Calculated properties

According to PBEsol+U, RbLiHfF6 (P312) has a calculated direct gap Eg,dir of 7.428 eV.
At the DFT (r2SCAN) level, chalcopyrite SnMgAs2 shows a calculated direct gap Eg,dir of 0.984 eV.
According to hybrid DFT (HSE06), cubic IrCdNaH6 (F-43m) (constrained to the NaMgIrH6 lattice) has a calculated direct gap Eg,dir of 4.998 eV.
According to N12-SX, tetragonal ordered CdS0.5Se0.5 (I41/amd) (at 2 GPa) has a calculated direct gap Eg,dir of 1.501 eV.
According to QSGW, hexagonal BeKP (P-6m2) has a calculated direct gap Eg,dir of 2.579 eV.
According to DFT (r2SCAN), BAs (R-3m) has a calculated direct gap Eg,dir of 2.338 eV. As measured, BAs (zinc blende, F-43m) has a smallest direct gap of 4.12 eV (300 K, spectroscopic ellipsometry).
According to GW (G0W0@HSE06), In3GaAs4 (P-4m2) has a calculated direct gap Eg,dir of 0.588 eV. In the lab, In3GaAs4 (alloy, F-43m) shows a band gap of 0.57 eV (13 K, photoluminescence).
At the r2SCAN0 level, cubic Ca4LiB3N6 (Im-3m) (constrained to the LiSr4B3N6 lattice) shows a calculated direct gap Eg,dir of 4.531 eV.